DFT results

Q: What does optB86b-vdW give for calcite-type ZnCO₃?
A: The calculated band gap is 3.69 eV.

Task: estimate the r²SCAN0 result for Bi2I4O13 (P212121).
Answer: calculated band gap 5.70 eV

Measurements on DyFeO3 (Pnma) find a band gap of 2.1 eV (nanostructure).
Task: estimate the r²SCAN+U result for DyFeO3 (Pnma) (remark: 4f levels left out).
Answer: calculated band gap 2.68 eV

In the lab, Li2GeO3 (Cmc21) shows an optical gap of 6.0 eV.
Q: What does optB86b-vdW give for orthorhombic Li₂GeO₃ (Cmc2₁)?
A: The calculated band gap is 3.68 eV.